Computed values

crystal	symmetry	case	method	remark	result	observed
TiMnTe4	P-3m1, #164	-	LDA	-	electronic DOS in a window of about ±0.4 eV centered on the Fermi energy 0.679 states/eV per atom; degree of spin polarisation around EF -17.91 %; largest single-site spin moment (m_max) 2.810 μ_B	-
Sr2IrPt3Ge4	P-4m2	neutral Ge interstitial, 30-atom cell	HSE06	-	electronic DOS in a window of about ±0.4 eV centered on the Fermi energy 0.326 states/eV per atom	-
TaRuPt4	F-43m, #216	-	PBEsol	-	electronic DOS in a window of about ±0.4 eV centered on the Fermi energy 0.868 states/eV per atom; degree of spin polarisation around EF -9.99 %; largest single-site spin moment (m_max) 1.081 μ_B	-
Ti	P6/mmm, #191	substitutional Zr (14-fold site), sublattice concentration 1/36	rev-vdW-DF2	-	electronic DOS in a window of about ±0.4 eV centered on the Fermi energy 1.201 states/eV per atom	-
Sc3ZrSn2N2	P3m1, #156	-	LDA	-	electronic DOS in a window of about ±0.4 eV centered on the Fermi energy 0.391 states/eV per atom	-
Ba3LaRu2O9	P63/mmc	-	PBEsol	-	electronic DOS in a window of about ±0.4 eV centered on the Fermi energy 0.379 states/eV per atom; degree of spin polarisation around EF -50.42 %; largest single-site spin moment (m_max) 0.802 μ_B	ordered moment 1.4 μB (6-layer polytype, for Ru, 1.6 K, neutron powder diffraction)
Li2NiIn	F-43m, #216	Au on the Li site (next to 4 Li and 4 Ni), sublattice concentration 1/16	r²SCAN	-	electronic DOS in a window of about ±0.4 eV centered on the Fermi energy 0.434 states/eV per atom	-
LaScAgGa	F-43m, #216	neutral Sc on the La site, periodic cell with 32 atoms	vdW-DF2	-	electronic DOS in a window of about ±0.4 eV centered on the Fermi energy 0.969 states/eV per atom	-
TiAl3-type TaPd3	-	-	optB86b-vdW	-	electronic DOS in a window of about ±0.4 eV centered on the Fermi energy 0.404 states/eV per atom	-
TiMo5Al2	P-4m2, #115	Cd on the Al site, sublattice concentration 1/8	HSE06	-	electronic DOS in a window of about ±0.4 eV centered on the Fermi energy 0.459 states/eV per atom	-
HfTiAs	I4/mmm, #139	-	r²SCAN+SOC	-	electronic DOS in a window of about ±0.4 eV centered on the Fermi energy 0.512 states/eV per atom	-
Ti5Ga11	P4mm, #99	-	r²SCAN	-	electronic DOS in a window of about ±0.4 eV centered on the Fermi energy 0.365 states/eV per atom	-
NiV2Se6	C2/m	Hf substituting for V, 1 in 6	LDA	-	electronic DOS in a window of about ±0.4 eV centered on the Fermi energy 0.394 states/eV per atom	-
Ag12In6Sn	R-3, #148	neutral In on the Ag site (10-fold site), periodic cell with 38 atoms	PBEsol	-	electronic DOS in a window of about ±0.4 eV centered on the Fermi energy 0.288 states/eV per atom	-
Nb2PtNi	I4/mmm, #139	-	HSE06	-	electronic DOS in a window of about ±0.4 eV centered on the Fermi energy 0.559 states/eV per atom	-
Sc5SbBi4	Immm, #71	neutral interstitial Cu, periodic cell with 30 atoms	PBEsol	-	electronic DOS in a window of about ±0.4 eV centered on the Fermi energy 0.253 states/eV per atom	-
SrZn3	Pmmn	-	AM05	-	electronic DOS in a window of about ±0.4 eV centered on the Fermi energy 0.497 states/eV per atom	-
CaLaSe2	P4/mmm, #123	K on the La site, 25% K-doped	PBEsol	-	electronic DOS in a window of about ±0.4 eV centered on the Fermi energy 0.286 states/eV per atom	-
Ba2CuZnO4	P4/mmm, #123	B on the Zn site, sublattice concentration 1/4	optPBE-vdW	-	electronic DOS in a window of about ±0.4 eV centered on the Fermi energy 0.145 states/eV per atom	-
Zr2GaSb3	P-4m2, #115	neutral Ga on the Zr site, periodic cell with 24 atoms	PBEsol	-	electronic DOS in a window of about ±0.4 eV centered on the Fermi energy 0.485 states/eV per atom	-
Mg6Bi2N	Fm-3m	-	HSE06	doubtful	electronic DOS in a window of about ±0.4 eV centered on the Fermi energy 0.299 states/eV per atom	-
NiAu3	I4/mmm, #139	Pd on the Au site (site 3 of 3), 8.33% Pd-doped	PBEsol+SOC	doubtful	electronic DOS in a window of about ±0.4 eV centered on the Fermi energy 1.034 states/eV per atom; total magnetization of the cell 0.292 μ_B	-
NbMo3S3Se5	Cm, #8	Br on the Se site (site 3 of 5), sublattice concentration 1/10	HSE06+D3(BJ)	-	electronic DOS in a window of about ±0.4 eV centered on the Fermi energy 0.158 states/eV per atom	-
ZrAgZn2	P4/mmm, #123	Na on the Zr site, sublattice concentration 1/8	HSE06	doubtful: the average over energy may be far from the value at the Fermi level itself, and can even change the other way	electronic DOS in a window of about ±0.4 eV centered on the Fermi energy 0.406 states/eV per atom	-